{"formula": "Mg2Zn5O7", "sg": "R3m", "case": "neutral vacant oxygen site (VO) (site 6 of 7), 42 atoms per supercell, pure elements as reference", "xc": "DFT-PBE", "E_f [eV]": 4.20}
{"formula": "YScN2(010) slab", "sg": "C2/m", "case": "5.0 Å thick", "xc": "DFT-PBE", "average nearest-neighbor distance ⟨dNN⟩ [Å]": 2.166, "geometric slab thickness excluding atomic radii [Å]": 3.292, "shortest interatomic distance [Å]": 2.038}
{"formula": "GaAlInN3", "sg": "P3m1", "case": "neutral vacant gallium site (VGa), 24 atoms per supercell, pure elements as reference", "xc": "optB88-vdW", "remark": "doubtful: it includes the strain energy of another functional's geometry", "E_f [eV]": 4.70}
{"formula": "CLYC (CLYC)", "xc": "DFT (r2SCAN)", "cell parameter a [Å]": 10.49, "measured": "a = 10.479 Å (elpasolite (cubic K2NaAlF6 type), powder X-ray diffraction)"}
{"formula": "MoSSe", "sg": "P-3m1", "case": "nanosheet, 2-layer", "xc": "HSE06@PBE", "calculated electronic band gap [eV]": 1.37, "measured": "MoSSe (P3m1): optical gap = 1.78 eV (film, 1 layer, 0 K, photoluminescence of the neutral exciton)"}
{"formula": "NbSiC2", "sg": "P6_3mc", "case": "neutral vacant carbon site (VC) (4-fold site), 32 atoms per supercell, pure elements as reference", "xc": "DFT (r2SCAN)", "E_f [eV]": 0.47}
{"formula": "Fe5CoNi2(010) slab", "sg": "Cmm2", "case": "3.8 Å thick", "xc": "vdW-DF-cx", "remark": "doubtful: it includes the strain energy of another functional's geometry", "surface formation energy [J/m²]": 2.98}
{"formula": "ordered Hf0.5Zr0.5N", "sg": "Pmma", "case": "chlorine-on-nitrogen substitution (ClN) (next to 4 Hf and 2 Zr), 1/16 substitution", "xc": "DFT (r2SCAN)", "D(E) averaged from about 0.4 eV below to about 0.4 eV above EF [states/eV per atom]": 0.260}
{"formula": "diyttrium carbide electride(11-20) slab", "case": "5.4 Å thick", "xc": "PET-OMAD-S (machine-learned potential)", "surface formation energy [J/m²]": 1.23}
{"formula": "Na4ZrCO6(100) slab", "sg": "C2", "case": "4.7 Å thick", "xc": "DFT-PBE", "VBM depth below vacuum [eV]": 4.13}
{"formula": "ordered In0.5Al0.5P", "sg": "P1", "xc": "DFT-PBE", "cell parameter a [Å]": 4.046, "unit-cell parameter b [Å]": 9.058, "lattice parameter c [Å]": 10.70}
{"formula": "TaSiCSn", "sg": "Pmm2", "case": "neutral vacant tantalum site (VTa), 32 atoms per supercell, pure elements as reference", "xc": "DFT-PBE", "E_f [eV]": 0.75}
{"formula": "Fe5Co4Ni", "sg": "P4/mmm", "xc": "WC", "magnetic moment [μB/atom]": 2.15, "measured": "Fe5Co4Ni (alloy, Im-3m): saturation moment per atom = 2.126 μB (300 K, VSM saturation at room temperature)"}
{"formula": "CsKSe3", "sg": "Cmc21", "xc": "DFT-PBE", "mean atomic volume [Å³ per atom]": 36.3}
{"formula": "TaMoS3Se", "sg": "P3m1", "case": "phosphorus-on-sulfur substitution (PS) (site 1 of 3), 1/12 substitution", "xc": "rev-vdW-DF2", "D(E) averaged from about 0.4 eV below to about 0.4 eV above EF [states/eV per atom]": 0.357}
{"formula": "ordered CdS0.5Se0.5(100) slab", "sg": "P4/nmm", "case": "8.0 Å thick", "xc": "DFT (LDA)", "remark": "doubtful: it includes the strain energy of another functional's geometry", "surface formation energy [J/m²]": 0.44}